Task: estimate the PET-OMat-S (machine-learned potential) result for LiIrIn₂ (Fm3̄m, #225).
Answer: atomic volume 17.5 A^3/atom
When it is measured, the volume is 16.88 Å³/atom (diffraction).

Q: What does PBEsol+D3(BJ) give for zinc-blende GaAs (F4̄3m, #216) (remark: without LO-TO splitting)?
A: The maximum zone-center phonon frequency (no LO-TO splitting) is 273 cm⁻¹.
As measured, it has a highest zone-centre phonon of 267.5 cm⁻¹ (zone-centre TO phonon).

Q: What does GGA-PBE give for CoNiCu (P3m1, #156)?
A: The density of states N(E) averaged over approximately EF ± 0.2 eV is 1.121 states/eV per atom, the average vF is 2.920 10⁵ m/s, the spin polarization around the Fermi energy is -69.06 % and the maximum atom-resolved spin moment is 1.668 μ_B.

Q: What does r²SCAN give for Pb2NiWO6 (I4/m)?
A: The atomic volume is 12.5 A^3/atom.

Q: What does GGA-PBE give for GaAuH₂O₄ (Pm, #6)?
A: The crystal density is 7.357 g/cm^3, the average distance from each atom to its closest neighbor is 1.395 Å, the cell length a is 4.519 Å, the length of lattice vector b is 3.297 Å, the c-axis length is 5.048 Å and the angle β between the conventional lattice vectors a and c is 93.15 deg.

Task: estimate the GGA-PBE result for HgAlInTe₂Se₂ (C2, #5).
Answer: crystal density 5.599 g/cm^3, average distance from each atom to its closest neighbor 2.580 Å, cell length a 8.522 Å, length of lattice vector b 11.95 Å, c-axis length 6.083 Å and angle β between the conventional lattice vectors a and c 133.7 deg

Task: estimate the rev-vdW-DF2 result for MoSeTe (Pm, #6) (+0.8% (001) biaxial strain).
Answer: atomic volume 23.3 A^3/atom

Q: What does PET-OMat-S (machine-learned potential) give for Ge₆SSe₅ (C2/m, #12) (remark: without LO-TO splitting)?
A: The maximum zone-center phonon frequency (no LO-TO splitting) is 173 cm⁻¹.